Simulation summary

compound & space group & theory & magnetization M [Bohr magnetons per atom] & expt. \\
\hline
Ag6MnF12 & R-3 & DFT (r2SCAN) & 0.1 & - \\
stannite-type Cu2MnSnSe4 & - & DFT (r2SCAN) & 0.0 & - \\
SrCrF4 & I4/mcm & r²SCAN+U & 0.7 & - \\
LuCu2O4 & C2/c & DFT (r2SCAN) & 0.0 & - \\
Co2NbSn & Fm-3m & DFT (r2SCAN) & 0.7 & saturation moment per atom = 0.13 μB (L2_1) \\
In3VO6 & R-3 & DFT (r2SCAN) & 0.2 & - \\
cubic double perovskite NaBa2OsO6 & - & DFT (r2SCAN) & 0.1 & saturation moment per atom = 0.02 μB (double perovskite) \\
CrNbSe5 & P2_1/m & r²SCAN+rVV10 & 0.4 & - \\
BaVO3 & Pm-3m & DFT (r2SCAN) & 0.2 & - \\
Ag2Mn3V3O12 & C2/c & r²SCAN+U & 0.7 & - \\
W2O3I4 & P2/m & r²SCAN+U+rVV10 & 0.0 & - \\
Ag3NiBr8 & C2/m & r²SCAN+U+rVV10 & 0.0 & - \\
C14H14CoN2O8 & P-1 & r²SCAN+rVV10 & 0.0 & - \\
Bi2CuO4 & P4/ncc & DFT (r2SCAN) & 0.0 & - \\
BaMo2(P2O7)2 & C2/c & r²SCAN+U & 0.1 & - \\
VOTe & Pmmn & r²SCAN+rVV10 & 0.5 & - \\
BaCrC & P4/nmm & r²SCAN+rVV10 & 0.0 & - \\
NiMnS4 & C2/m & r²SCAN+rVV10 & 0.0 & - \\
NaGdS2 & R-3m & DFT (r2SCAN) & 0.0 & saturation moment per atom = 1.8 μB (powder, 0.5 K, SQUID magnetometry) \\
SrNi4O8 & R-3m & r²SCAN+U & 0.0 & - \\
Sr6ZnN & C2/m & r²SCAN+rVV10 & 0.1 & - \\
BaNiCl5 & Immm & r²SCAN+U+rVV10 & 0.0 & - \\
Eu2O(OH)2 & P-3m1 & r²SCAN+rVV10 & 2.0 & - \\
9R-BaMnO3 & R-3m & r²SCAN+U & 0.0 & - \\
CuSb6O8(SO4)2 & P-1 & r²SCAN+rVV10 & 0.0 & - \\
Ag2VF8 & C2/m & r²SCAN+rVV10 & 0.1 & - \\
BaCo2(AsO4)2 & R-3 & r²SCAN+U & 0.5 & - \\
MnOs2F12 & P-1 & r²SCAN+U+rVV10 & 0.0 & - \\
ZnNi2O4 & I4_1/a & DFT (r2SCAN) & 0.3 & - \\
Tl2CuCl2F2 & Cmce & r²SCAN+rVV10 & 0.0 & - \\
V2Te & P4/nmm & r²SCAN+rVV10 & 0.0 & - \\
Sr2MgReO6 & I4/m & DFT (r2SCAN) & 0.1 & - \\